Calculated properties

PBEsol run on CdI2, sheet, +2% biaxial strain in its plane (remark: without LO-TO splitting) finished: highest-frequency Γ mode without LO–TO splitting = 141 1/cm
rigid-ion Morse (force field) run on MgSiO3 (R3c), -0.8% axial strain in the [1-100] direction (remark: without LO-TO splitting) finished: highest-frequency Γ mode without LO–TO splitting = 952 1/cm; vs observed: unstrained MgSiO3 (R-3): highest zone-centre phonon 802 cm⁻¹ (powder, 293 K, Raman spectroscopy)
rev-vdW-DF2 run on wurtzite CdSe (P63mc), +1% axial strain in the [0001] direction (remark: without LO-TO splitting) finished: highest-frequency Γ mode without LO–TO splitting = 175 1/cm
LDA run on ordered BaZr0.5Ti0.5O3 (Fm-3m) (remark: without LO-TO splitting) finished: highest-frequency Γ mode without LO–TO splitting = 793 1/cm